Task: estimate the LDA (VWN) result for YLuSe2F2 in R-3m (-1.6% biaxial strain in the (0001) plane).
Answer: calculated E$_{g}$^dir 2.359 eV

Q: What does GFN1-xTB (tight binding) give for a 2D form of WMoS$_{4}$ (uniaxially strained in-plane by +1.5%, normal to a shortest lattice vector)?
A: The calculated E$_{g}$^dir is 1.673 eV.

Task: estimate the HSE06@PBE result for InAl$_{5}$N$_{6}$ in P3m1 (-0.8% (0001) biaxial strain).
Answer: calculated E$_{g}$^dir 2.700 eV

Task: estimate the HSE03 result for ZnCd$_{3}$Te$_{4}$ in P$\bar{4}$3m (ε_[110] = -1.2%, uniaxial).
Answer: calculated E$_{g}$^dir 1.676 eV

Task: estimate the DFT (PBEsol) result for ScGaO$_{3}$ in C2/m.
Answer: calculated E$_{g}$^dir 3.434 eV

Q: What does HSE06 hybrid DFT give for cadmium pyroborate (Cd$_{2}$B$_{2}$O$_{5}$) in P$\bar{1}$?
A: The calculated E$_{g}$^dir is 4.169 eV.

Task: estimate the DFT (PBE) result for SrTi$_{2}$SnO$_{6}$ in P4/mmm (under 3 GPa).
Answer: calculated E$_{g}$^dir 1.641 eV

Q: What does optB88-vdW give for WS3 in P-421m (at 2 GPa)?
A: The calculated E$_{g}$^dir is 0.644 eV.

Task: estimate the HSE06@PBE result for zinc-blende cadmium monosulfide in F$\bar{4}$3m.
Answer: calculated E$_{g}$^dir 1.903 eV
Experimentally, CdS (F-43m) has a band gap of 2.42 eV (sphalerite, 298 K).

Q: What does r2SCAN meta-GGA give for HfZr$_{2}$TiO$_{8}$ in Cmm2 (-4.5% (001) biaxial strain)?
A: The calculated E$_{g}$^dir is 3.224 eV.

Task: estimate the HSE06@PBE result for vacancy-ordered double perovskite caesium hafnium chloride (in the Cs$_{2}$GeCl$_{6}$ lattice).
Answer: calculated E$_{g}$^dir 5.798 eV
Experimentally, unstrained Cs2HfCl6 (Fm-3m) has an optical gap of 5.6 eV (powder, photoluminescence excitation maximum of the intrinsic 375 nm emission).

Q: What does DFT-LDA give for Li2H6SeSO10 in No. 1?
A: The calculated E$_{g}$^dir is 3.958 eV.

Task: estimate the GW (G0W0 from PBE) result for Ga$_{2}$PAs in P3m1.
Answer: calculated E$_{g}$^dir 1.397 eV
As measured, GaP0.5As0.5 (alloy, F-43m) has a smallest direct gap of 2.04 eV (polycrystal, 1e+17 carriers per cm³, 300 K, electroreflectance).

Task: estimate the r2SCAN meta-GGA result for Al$_{2}$PAs in P3m1.
Answer: calculated E$_{g}$^dir 2.603 eV

Task: estimate the r2SCAN meta-GGA result for ZrSnO4 in C2 (+0.5% biaxial strain in the (001) plane).
Answer: calculated E$_{g}$^dir 3.288 eV

Task: estimate the GLLB-SC result for InGaO$_{3}$ in R3c (sheared by +5.4% between the [1$\bar{1}$00] and [11$\bar{2}$0] axes).
Answer: calculated E$_{g}$^dir 3.634 eV
In the lab, unstrained InGaO3 (β-Ga2O3 type, C2/m) shows a band gap of 3.3 eV (approximate).

Q: What does PBEsol0 give for La$_{3}$Ti$_{2}$N$_{3}$O$_{4}$ in I$\bar{4}$m2 (under 8 GPa)?
A: The calculated E$_{g}$^dir is 2.846 eV.

Task: estimate the DFT (PBEsol) result for GaAlAsSb in P3m1.
Answer: calculated E$_{g}$^dir 0.250 eV

Q: What does DFT-LDA give for Ba2SnTiO6 in P4/mmm?
A: The calculated E$_{g}$^dir is 1.825 eV.

Q: What does PBE0 give for TiSi2O6 in C222 (+2% biaxial strain in the (001) plane)?
A: The calculated E$_{g}$^dir is 6.569 eV.

Q: What does HSEsol give for SnS2 in Fd-3m (+2% uniaxial strain along [110], other dimensions held)?
A: The calculated E$_{g}$^dir is 2.028 eV.
Experiment gives unstrained SnS2 (CdI2 type, P-3m1) a smallest direct gap of 2.88 eV (single crystal, forbidden direct transitions, optical absorption).

Q: What does GW (G0W0 from PBE) give for GaAlN$_{2}$ in P3m1 ((0001)-plane biaxial strain: +2.4%, cell clamped out of plane)?
A: The calculated E$_{g}$^dir is 3.825 eV.

Task: estimate the DFT-LDA result for SnAl2HfO6 in P4/mmm (at 4 GPa).
Answer: calculated E$_{g}$^dir 2.215 eV

Task: estimate the GW (G0W0 from PBE) result for zinc-blende BP in F-43m (-1.5% biaxial strain in the (001) plane).
Answer: calculated E$_{g}$^dir 4.259 eV
Experimentally, BP (F-43m) has a smallest direct gap of 4.25 eV (film, photo- and electroreflectance).

Q: What does SCAN give for MgTaNbO$_{6}$ in P4$_{2}$nm?
A: The calculated E$_{g}$^dir is 2.942 eV.

Q: What does DFT (PBEsol) give for CsLaS2 in R-3m (+3% biaxial strain in the (0001) plane, other dimensions held)?
A: The calculated E$_{g}$^dir is 2.582 eV.

Task: estimate the DFT (PBEsol) result for HfTiS$_{4}$ in Pmmn.
Answer: calculated E$_{g}$^dir 0.641 eV

Q: What does DFT-LDA give for BaSrZrHfO6 in F-43m?
A: The calculated E$_{g}$^dir is 3.320 eV.

Task: estimate the mBJ result for lutetium orthoaluminate (LuAlO$_{3}$) in P6$_{3}$/mmc.
Answer: calculated E$_{g}$^dir 5.790 eV

Q: What does DFT-LDA give for TiWO5 in I4mm (at 6 GPa)?
A: The calculated E$_{g}$^dir is 0.657 eV.

Task: estimate the PBE0 result for CdHgSe2 in P-4m2 (-3% biaxial strain in the (001) plane).
Answer: calculated E$_{g}$^dir 0.865 eV

Task: estimate the HSE06 hybrid DFT result for Na2SeO4 in Fddd (+2.4% uniaxial strain along [001], other dimensions held).
Answer: calculated E$_{g}$^dir 5.267 eV